{"formula": "MnNi3", "sg": "Pmmm", "xc": "GGA-PBE", "computed band-gap energy [eV]": 0.0, "observed": "MnNi3 (ordered fcc, Pm-3m): band gap 0 eV (metallic, no gap)"}
{"formula": "tetragonal C3 Nb1 Ta1 Ti1", "sg": "I4mm, No. 107", "case": "-0.8% biaxial strain parallel to (001)", "xc": "r²SCAN", "computed band-gap energy [eV]": 0.0}
{"formula": "orthorhombic O6 Si2 Ti1", "sg": "C222, No. 21", "xc": "GGA-PBE", "computed band-gap energy [eV]": 4.3}
{"formula": "tetragonal O6 Sn1 Sr2 Ti1", "sg": "P4/mmm, No. 123", "xc": "HSE06", "computed band-gap energy [eV]": 3.4}
{"formula": "Ga2AlP3", "sg": "P3m1", "case": "-1% biaxial strain in the (11-20) plane", "xc": "GGA-PBE", "computed band-gap energy [eV]": 1.5}
{"formula": "HfSn2SiO8", "sg": "Pm", "xc": "PBE0@PBE", "computed band-gap energy [eV]": 4.5}
{"formula": "monoclinic O4 Ti1 Zr1", "sg": "P2_1, No. 4", "xc": "WC", "computed band-gap energy [eV]": 2.6, "observed": "O4 Ti1 Zr1 (alloy, Pbcn): band gap 3.65 eV (diffuse reflectance at room temperature)"}
{"formula": "beta-NaFeO2-type ZnGeN2", "case": "+2.4% biaxial strain parallel to (010)", "xc": "GGA-PBE", "computed band-gap energy [eV]": 1.4, "observed": "unstrained ZnGeN2 (Pna21): band gap 3.2 eV (powder, diffuse reflectance at room temperature)"}
{"formula": "orthorhombic F3 Li2 Na1", "sg": "Immm, No. 71", "case": "at a pressure of 1.5 GPa", "xc": "HSE06@PBE", "computed band-gap energy [eV]": 10.0}
{"formula": "RbLiTa2O6", "sg": "R32", "xc": "HSE06@PBE", "computed band-gap energy [eV]": 4.2}
{"formula": "rock salt MgTe", "xc": "HSE06@PBE", "computed band-gap energy [eV]": 1.1, "observed": "MgTe (zincblende, F-43m): band gap 3.4 eV (direct, low temperature)"}
{"formula": "trigonal C4 Pd1 Pt1 Rb4", "sg": "P-3m1, No. 164", "case": "-1.5% biaxial strain parallel to (0001)", "xc": "r2SCAN+rVV10", "computed band-gap energy [eV]": 1.5}
{"formula": "trigonal Cd2 Hg1 S2 Se1", "sg": "P3m1, No. 156", "xc": "LDA", "remark": "doubtful: the gap is so narrow that the bands may be crossed or inverted", "computed band-gap energy [eV]": 0.1}
{"formula": "tetragonal CsAuBr3 perovskite", "sg": "I4/mmm", "xc": "PBEsol+D3", "computed band-gap energy [eV]": 0.6, "observed": "band gap 1.6 eV (optical measurement)"}
{"formula": "rutile HfO2", "xc": "GW (G₀W₀@LDA)", "computed band-gap energy [eV]": 5.9, "observed": "HfO2 (phase not stated): band gap 5.8 eV (approximate)"}
{"formula": "monoclinic B4 Fe5 Mn5 Si2", "sg": "Cm, No. 8", "case": "-3% biaxial strain parallel to (001)", "xc": "GGA-PBEsol", "computed band-gap energy [eV]": 0.0}